First-principles data

- Ti2BiAs in R-3m, on the lattice of Zr2BiAs: r2SCAN mean distance to the closest neighbouring atom 2.755 Å, Ti-site bond length averaged over the 3 nearest neighbours 2.632 Å
- trigonal TaWZr2S8 in P3m1, No. 156: HSE06+D3(BJ) V/N 19 Å³/atom
- rhombohedral Ti2ScN in R3m, No. 160: optPBE-vdW V/N 15 Å³/atom
- orthorhombic Cd3STe2 in Imm2, No. 44, -2% biaxial strain in the (001) plane: WC V/N 30 Å³/atom
- tetragonal TeO2Br2 in P4/mmm, No. 123: PBEsol V/N 24 Å³/atom
- tetragonal LaVS4 in I4_1/a, No. 88: PBEsol bulk elastic modulus 67 GPa
- orthorhombic AuIn2 in Pnma, No. 62, -3% biaxial strain in the (001) plane: PBEsol+D3(BJ) average DOS within approximately ±0.4 eV of the Fermi level 0.366 states/eV per atom
- monoclinic ZnBH5 in C2/c, No. 15: HSE06 (remark: doubtful) mh* (harmonic average over directions) 1.599 m_e
- trigonal Ga2TeSe in P-3m1, No. 164, P-3m1 order with 0% unlike pairs: r²SCAN0 computed bandgap energy 2.2 eV [experimental value: GaTe0.5Se0.5 (alloy, monoclinic, C2/m): band gap = 1.8 eV (nanostructure, photoluminescence)]
- alpha-sodium monouranate: r2SCAN (remark: without LO-TO splitting) maximum zone-center phonon frequency (no LO-TO splitting) 760 cm-1
- trigonal Mg4Ta2O9 in P3c1, No. 158: PBEsol V/N 11 Å³/atom [experimental value: Mg4Ta2O9 (P-3c1): volume = 10.82 Å³/atom (diffraction)]
- rhombohedral zinc tin nitride in R3m, No. 160, started as R3m: HSEsol computed bandgap energy 0.0 eV
- rhombohedral YCo2NiGa4 in R-3m, No. 166: PBEsol bulk elastic modulus 124 GPa
- rhombohedral rubidium hexafluorotantalate(V) in R-3m, No. 166: PET-MAD-S 1.6 (machine-learned potential) heat of formation -3.5 eV/atom
- orthorhombic C8O4S2 in Pnnm, No. 58: r²SCAN+D3(BJ) (remark: doubtful) lattice parameter a 4.013 Å, b-axis length 8.817 Å
- monoclinic TaMnSe5 in P2_1/m, No. 11, +1.5% uniaxial strain along [010]: rVV10 (remark: not the ground state) lattice parameter a 9.205 Å, b-axis length 3.630 Å, cell length c 10.51 Å, ρ 6.598 g/cc, mean distance to the closest neighbouring atom 2.552 Å, smallest first-neighbour distance of selenium 2.489 Å